Simulation summary

According to r2SCAN meta-GGA, YFe₄Cu₃O₁₂ [Im3̄, cubic] (parallel spins) has an electronic density of states near the Fermi level (within about 0.4 eV) of 0.206 states/eV per atom, a spin polarization around the Fermi energy of 30.76 % and a largest on-site spin moment of 3.542 μB. According to AM05, MoCoPt2 [Pmm2] (spins up-up-down-down) has an electronic density of states near the Fermi level (within about 0.4 eV) of 1.056 states/eV per atom, a largest on-site spin moment of 1.599 μB and an E − E(parallel-spin start) of 20.45 meV per Co atom. At the DFT-LDA level, W₃SnSe₈ [P6̄m2, hexagonal] shows an electronic density of states near the Fermi level (within about 0.4 eV) of 0.192 states/eV per atom. At the r2SCAN+D3(BJ) level, Ti₃C₂As [P6₃/mmc, hexagonal] ((101̄0) plane strained biaxially by -2%) shows an electronic density of states near the Fermi level (within about 0.4 eV) of 0.376 states/eV per atom, a total energy per atom referenced to zero strain of 9.802 meV per atom and a mean in-plane stress σ∥ (positive = tensile) of -7.398 GPa. At the DFT-LDA level, CoCuAgAl3 [I4/mmm] shows an electronic density of states near the Fermi level (within about 0.4 eV) of 0.380 states/eV per atom. At the SCAN+rVV10 level, Fe2CoNi9 [P4/mmm] shows an electronic density of states near the Fermi level (within about 0.4 eV) of 0.720 states/eV per atom, a spin polarization around the Fermi energy of -61.14 % and a largest on-site spin moment of 3.141 μB. At the rev-vdW-DF2 level, LiMgPdSn [P4₂22, tetragonal] shows an electronic density of states near the Fermi level (within about 0.4 eV) of 0.283 states/eV per atom. According to SCAN, WV₃O₈ [P2/m, monoclinic] ([010]–[001] shear strain: +3.6%) has an electronic density of states near the Fermi level (within about 0.4 eV) of 0.356 states/eV per atom, a spin polarization around the Fermi energy of 88.65 % and a largest on-site spin moment of 1.401 μB. At the HSE06 hybrid DFT level, Zr₄AlIn [Pmmn, orthorhombic] shows an electronic density of states near the Fermi level (within about 0.4 eV) of 0.740 states/eV per atom. At the r2SCAN meta-GGA level, MgLi₅Mn₃Ni₃ [Imm2, orthorhombic] shows an electronic density of states near the Fermi level (within about 0.4 eV) of 0.471 states/eV per atom, a spin polarization around the Fermi energy of -41.62 % and a largest on-site spin moment of 4.057 μB. At the r2SCAN meta-GGA level, Cd7O3Te4 [R3m] shows an electronic density of states near the Fermi level (within about 0.4 eV) of 0.139 states/eV per atom. At the DFT-LDA level, Ni₈Al₂P [Immm, orthorhombic] shows an electronic density of states near the Fermi level (within about 0.4 eV) of 0.736 states/eV per atom. According to GGA-PBEsol, HfPdFeGa [I4̄m2, tetragonal] ([001]–[110] shear strain: +2.4%) has an electronic density of states near the Fermi level (within about 0.4 eV) of 0.587 states/eV per atom, a largest on-site spin moment of 1.369 μB, a total energy per atom referenced to zero strain of 2.016 meV per atom and a shear stress τ of 1.820 GPa. At the HSE06 hybrid DFT level, Nb₂WSi₃C₆ [P3m1, trigonal] (uniaxially strained by -1% along [11̄00]) shows an electronic density of states near the Fermi level (within about 0.4 eV) of 0.204 states/eV per atom. According to r2SCAN+rVV10, WTiMo₂Te₈ [Imm2, orthorhombic] (uniaxially strained by +2.4% along [010]) has an electronic density of states near the Fermi level (within about 0.4 eV) of 0.422 states/eV per atom, a total energy per atom referenced to zero strain of 1.267 meV per atom and a uniaxial tensile stress (negative in compression) of 0.759 GPa. According to SOGGA, Ni₅Cu₇ [P3m1, trigonal] (pressure: 4.5 GPa) has an electronic density of states near the Fermi level (within about 0.4 eV) of 0.927 states/eV per atom, a spin polarization around the Fermi energy of -33.47 % and a largest on-site spin moment of 0.449 μB. According to GGA-PBEsol, PbNb₆S₁₆ [Amm2, orthorhombic] (pressure: 2 GPa) has an electronic density of states near the Fermi level (within about 0.4 eV) of 0.331 states/eV per atom. At the HSE06 hybrid DFT level, Au5NiAs [P4/mmm] shows an electronic density of states near the Fermi level (within about 0.4 eV) of 0.404 states/eV per atom. According to optB86b-vdW, Mo₂CrRuN₄ [P3m1, trigonal] (P3m1-type order, 4% pairs of dissimilar atoms) has an electronic density of states near the Fermi level (within about 0.4 eV) of 0.620 states/eV per atom. At the BEEF-vdW level, VS3 [P-1] shows an electronic density of states near the Fermi level (within about 0.4 eV) of 0.286 states/eV per atom and a largest on-site spin moment of 1.011 μB. According to GGA-PBEsol, TiCrSb [Pnma] has an electronic density of states near the Fermi level (within about 0.4 eV) of 0.905 states/eV per atom and a largest on-site spin moment of 1.769 μB. At the SCAN+rVV10 level, NbWZr₂S₈ [P3m1, trigonal] (pressure: 1.5 GPa) shows an electronic density of states near the Fermi level (within about 0.4 eV) of 0.312 states/eV per atom. According to SOGGA, NiPd₇B₄ [Cm, monoclinic] has an electronic density of states near the Fermi level (within about 0.4 eV) of 0.294 states/eV per atom. At the DFT-LDA level, W₂TiMoTe₈ [P3m1, trigonal] (uniaxially strained by +0.8% along [11̄00]) shows an electronic density of states near the Fermi level (within about 0.4 eV) of 0.286 states/eV per atom. According to r2SCAN+D3(BJ), W₃VS₇Te [P3m1, trigonal] (treated as non-magnetic) has an electronic density of states near the Fermi level (within about 0.4 eV) of 0.238 states/eV per atom. At the r2SCAN+rVV10 level, Ni₁₂AlP₃ [P4/mmm, tetragonal] (pressure: 12 GPa) shows an electronic density of states near the Fermi level (within about 0.4 eV) of 0.674 states/eV per atom. According to AM05+SOC, CrAu4 [I4/m] (spins up-up-down) has an electronic density of states near the Fermi level (within about 0.4 eV) of 0.514 states/eV per atom, a largest on-site spin moment of 3.506 μB, a largest single-atom μ_orb (magnitude) of 0.036 μB and an energy relative to the ferromagnetically initialized state of -23.68 meV per Cr atom. As measured, CrAu4 (Au4X structure, I4/m) has an ordered moment of 3.2 μB (for Cr, literature magnetic measurement). According to PBEsol+D3(BJ), BeCu₂PbSe₄ [Aem2, orthorhombic] has an electronic density of states near the Fermi level (within about 0.4 eV) of 0.391 states/eV per atom. At the LAK level, TaMo₄S₆Se₄ [P3m1, trigonal] shows an electronic density of states near the Fermi level (within about 0.4 eV) of 0.463 states/eV per atom. At the r2SCAN meta-GGA level, SrFeCr₂O₈ [P3̄m1, trigonal] (uniaxially strained by -1% along [112̄0]) shows an electronic density of states near the Fermi level (within about 0.4 eV) of 0.242 states/eV per atom, a spin polarization around the Fermi energy of -99.50 %, a largest on-site spin moment of 3.779 μB, a total energy per atom referenced to zero strain of 0.354 meV per atom and a uniaxial tensile stress (negative in compression) of -0.837 GPa. According to DFT-LDA, Mn₂IrO₄ [P2/m, monoclinic] has an electronic density of states near the Fermi level (within about 0.4 eV) of 0.271 states/eV per atom, a spin polarization around the Fermi energy of 31.76 % and a largest on-site spin moment of 4.346 μB. At the HSE06 hybrid DFT level, Hf4Si5Ge3 [Cm] shows an electronic density of states near the Fermi level (within about 0.4 eV) of 0.248 states/eV per atom.